At the HSE12 level, the (010) surface of Ba2CaAg2S4 in C2/m (6.1 Å film) shows a theoretical smallest direct gap of 0.732 eV.
At the HSE06 level, Ca2CdAsBi (100) in Cmc2_1 (d_slab = 4.5 Å) shows a theoretical smallest direct gap of 0.646 eV.
According to HSE06, the (100) surface of Rb2NaZrOF5 in I4mm (12.3 Å film) has a theoretical smallest direct gap of 5.813 eV.
According to HSE06, the (010) surface of AgSbSe in Pnma (6.4 Å film) has a theoretical smallest direct gap of 1.396 eV.
According to HSEsol, an ultrathin sheet of ordered W0.5Mo0.5Se0.5Te1.5 in Pmn2_1 (1L) has a theoretical smallest direct gap of 1.538 eV.
At the HISS level, the (311) surface of CaF2 in Fm-3m (6.5 Å film) shows a theoretical smallest direct gap of 9.149 eV. Measurements on bulk CaF2 (fluorite, Fm-3m) find a smallest direct gap of 11.7 eV (single crystal, Γ15-Γ1 interband transition, above exciton peak, reflection spectra).
According to HISS, a thin (11-20)-oriented layer of ordered In0.5Ga0.5P0.75As0.25 (approximately 10 Å thick, indexed in the unit cell of the ordered structure) has a theoretical smallest direct gap of 2.288 eV.
At the HSE12 level, a thin (010)-oriented layer of SrSn2Se3 (thickness: approx. 11 Å, indexing: ordered cell, substitution: S for outermost Se) shows a theoretical smallest direct gap of 1.690 eV.
At the HSE06 level, the (100) surface of RbMgSb in P4/nmm (12.1 Å film) shows a theoretical smallest direct gap of 1.408 eV.
At the PBEsol+D3 level, MgB2S4 (101) in I4/m (d_slab = 12.3 Å) shows a theoretical smallest direct gap of 2.402 eV.
According to HISS+SOC, ordered AgTe0.5S1.5 in Cc has a theoretical smallest direct gap of 2.890 eV.
According to LDA, Cd2HgSeTe2 (010) in Cm (d_slab = 9.0 Å) has a theoretical smallest direct gap of 0.969 eV.
According to r2SCAN+D3(BJ), MgCu2GeSe4 (100) in I-42m (d_slab = 11.4 Å) has a theoretical smallest direct gap of 0.779 eV.
At the HSE06 level, Lu2Si2O7 in P21/c shows a theoretical smallest direct gap of 6.672 eV. Experimentally, Lu2Si2O7 (C2/m) has an optical gap of 7.15 eV (10 K, exciton peak in synchrotron VUV luminescence excitation).
At the r2SCAN level, the (010) surface of Rb2ZrCl4Br2 in C2/m (3.6 Å film) shows a theoretical smallest direct gap of 3.773 eV. In the lab, bulk Rb2ZrCl4Br2 (alloy, Fm-3m) shows an optical gap of 3.78 eV (optical band gap).
At the rev-vdW-DF2 level, CsRbPdSe2 (100) in Imm2 (d_slab = 11.5 Å) (remark: doubtful: the gap is so narrow that the bands may be crossed or inverted) shows a theoretical smallest direct gap of 0.365 eV.
According to rVV10, an ultrathin sheet of InSnSe3 in P-31m (1L) has a theoretical smallest direct gap of 0.796 eV.
According to PBEsol+D3(BJ), the (010) surface of Ga4AlAs5 in Cm (8.1 Å film) has a theoretical smallest direct gap of 1.244 eV. In the lab, Al0.2Ga0.8As (alloy, F-43m) shows a band gap of 1.76 eV (film, low temperature, -400 mV bias, photocurrent onset).
At the HISS level, AuO in P2_1/c shows a theoretical smallest direct gap of 1.822 eV.
At the HSE06+D3 level, an ultrathin sheet of ordered MoSSe0.5Te0.5 in C2/m (3-layer-thick film) shows a theoretical smallest direct gap of 1.816 eV.
At the HISS level, AuInTe2 in Pccm shows a theoretical smallest direct gap of 1.858 eV and a hole mass (harmonic mean over directions) of 0.461 m_e.
At the HISS+SOC level, PbSn2Se2Te in P3m1 shows a theoretical smallest direct gap of 0.389 eV.
According to HISS, a sheet of In5GaTeSe5 in Cm (2 layers) has a theoretical smallest direct gap of 2.062 eV.
At the HISS level, the (001) face of tolovkite (IrSbS) (d_slab = 6.0 Å) shows a theoretical smallest direct gap of 1.286 eV.